Computed values

Formula; Space group; Case; Theory; Remark; Result; observed
WTeO6; Cmmm, No. 65; (100) in-plane biaxial strain of -0.8%; PBEsol; -; calculated minimum direct energy gap 1.288 eV; -
Ga5Al3Se7S; P3m1, No. 156; external pressure of 0.5 GPa; r²SCAN+D3(BJ); -; electron effective mass 0.61 m₀; -
V4W; I4/m, No. 87; -; PBEsol; -; "density of states N(E) averaged over approximately EF ± 0.2 eV 1.360 states/eV per atom; GH 55.33 GPa; E_VRH 153.1 GPa; C11 306.8 GPa; C12 192.5 GPa; C13 157.0 GPa"; -
Sc3SnC2; P6_3/mmc, No. 194; -; SevenNet-l3i5 (machine-learned potential); without LO-TO splitting; ω_max(Γ) 524 1/cm; -
NbSn2; Fddd; -; HSE06; -; average volume per atom 22.2 Å³/atom; volume = 22.12 Å³/atom (diffraction)
Li2SnTe3; Cm, No. 8; Imm2 ordering; PBEsol; -; average volume per atom 31.7 Å³/atom; -
HfNbSnS6; P-31m; -; rev-vdW-DF2; -; formation energy -1.06 eV atom⁻¹; -
CaRuCoO6; P-31m, No. 162; -; HSE06; doubtful: the cells may be in different spin or electronic states, so their differences needn't come from the stated change; net magnetization 0.22 μB per atom; -
Hf3Pb2; P4/mbm, No. 127; -; SevenNet-l3i5 (machine-learned potential); -; "C11 71.36 GPa; C12 130.0 GPa; C13 90.68 GPa; C33 116.7 GPa; C44 47.03 GPa"; -
YMnFeSi2; F222; at 12 GPa; PBEsol; -; average volume per atom 13.8 Å³/atom; -
MoOF4 (molybdenum tetrafluoride oxide); C2/c, No. 15; -; HSE06; -; calculated minimum direct energy gap 5.586 eV; -
ordered Zr0.2Ti0.8Se2; P-3m1, No. 164; -; optB86b-vdW; -; density of states N(E) averaged over approximately EF ± 0.4 eV 0.380 states/eV per atom; -
Pd2NiSi2; P3m1; -; r2SCAN; -; average volume per atom 15.3 Å³/atom; -
SrRhO6Br; P312, No. 149; -; TPSS; doubtful: it includes the strain energy of another functional's geometry; formation energy -0.76 eV atom⁻¹; -
RhAgP2O8; C2/m; +2% biaxial strain in the (001) plane; r2SCAN; -; average volume per atom 12.3 Å³/atom; -
Sn2CdTe3; C2/c, No. 15; -; r2SCAN; -; mean Cd-site bond distance (CN = 6) 3.093 angstrom; -
C15H7Cl2N4O2; P2_1/c, No. 14; external pressure of 2 GPa; r²SCAN+D3(BJ); -; frequency of the lowest Γ-point optical mode (negative values denote imaginary frequencies) 28.92 1/cm; -
Sn3Se2Te4; P-6m2; on the lattice of Mo3Se2Te4; rVV10; -; density of states N(E) averaged over approximately EF ± 0.2 eV 0.672 states/eV per atom; -
Hf4FeCuP2; Pm; +3% uniaxial strain along [001], other dimensions held; PBEsol; -; "density of states N(E) averaged over approximately EF ± 0.2 eV 0.635 states/eV per atom; strain-induced change in total energy 10.18 meV per atom; axial stress under uniaxial loading (tensile positive) 7.307 GPa"; -
NbSeS; P-3m1, No. 164; ordered P-3m1 structure with 12% unlike-atom pairs; MS0; doubtful: it includes the strain energy of another functional's geometry; total energy with respect to the P-3m1 configuration with 25% unlike-atom pairs -1.412 meV per atom; -
LiF2H; R-3m, No. 166; -; HSE06@PBE; -; calculated minimum direct energy gap 10.57 eV; -
Fe3Zn; Fm-3m, No. 225; -; r2SCAN; -; net magnetization 1.98 μB per atom; -
Mg2Mn2S3Se; Cm, No. 8; -; M06-2X; -; net magnetization 0.00 μB per atom; -
MnPd8; I4/mmm; -; HSE12; -; net magnetization 0.81 μB per atom; -
HfZr5S6; P-62m, No. 189; -; TM; -; formation energy -1.46 eV atom⁻¹; -
Y2Pd3ZnSi4; P-4m2, No. 115; -; MACE-MPA-0 (machine-learned potential); -; average volume per atom 17.4 Å³/atom; -
Cu6Hf2TiAs6; P-31m, No. 162; -; SOGGA11; -; density of states N(E) averaged over approximately EF ± 0.4 eV 0.301 states/eV per atom; -
Cs2AgBiBr6 (caesium silver bismuth bromide); Fm-3m, No. 225; external pressure of 1.5 GPa; r²SCAN+D3(BJ); -; electron effective mass 0.29 m₀; -
InB4PSb4; I-4, No. 82; -; mBJ; -; calculated energy band gap 1.11 eV; -
CaH2Te2; P-3m1, No. 164; -; r²SCAN+rVV10; -; average volume per atom 27.1 Å³/atom; -
La2Pt2SiGe3; Amm2, No. 38; +3% [001] uniaxial strain; PET-OMat-S (machine-learned potential); -; "strain-induced change in total energy 4.172 meV per atom; axial stress under uniaxial loading (tensile positive) 2.093 GPa"; -
LaInSe2; R3m, No. 160; -; PET-OMAD-S (machine-learned potential); without LO-TO splitting; ω_max(Γ) 161 1/cm; -